DFT results

Compound & Space group & Case & Method & Remark & Highest phonon wavenumber at q = 0 (without LO–TO splitting) [cm-1] & expt. \\
\hline
Ta3W4Ti & Pmm2 & - & EAM (force field) & without LO-TO splitting & 372 & - \\
Cd1 Cu2 S2 Se2 Si1 & Fmm2 & 1 GPa & HSE06 & without LO-TO splitting & 487 & - \\
RuIr2 & P-3m1 & - & r2SCAN & without LO-TO splitting & 236 & - \\
wurtzite-stannite Ag2ZnSiS4 & - & - & r2SCAN & without LO-TO splitting & 527 & - \\
Cd4 S1 Se3 & R3m & biaxially strained by -2% in the (0001) plane & r2SCAN & without LO-TO splitting & 281 & - \\
Al3 Ru1 Sn2 Zr3 & P-62m & - & PBEsol & without LO-TO splitting & 364 & - \\
Ag1 Mg1 Zr1 & P63/mmc & - & PBEsol & without LO-TO splitting & 270 & - \\
Hg2ZnSe3 & P3m1 & at 4 GPa & r2SCAN & without LO-TO splitting & 234 & - \\
Hg1 Se1 & P3221 & [1-100] axis strained by -2.25%, remaining dimensions unchanged & PBEsol & without LO-TO splitting & 210 & unstrained Hg1 Se1 (F-43m): highest zone-centre phonon = 133 cm⁻¹ (90 K, Raman scattering) \\
CoAl & Pmmn & - & PET-OMat-S (machine-learned potential) & without LO-TO splitting & 367 & - \\
Co3 Ta1 Ti4 & P4/mmm & - & PBEsol & without LO-TO splitting & 323 & - \\
Ba2 Cu1 O3 & Immm & +1% [001] uniaxial strain & HSE03 & without LO-TO splitting & 445 & - \\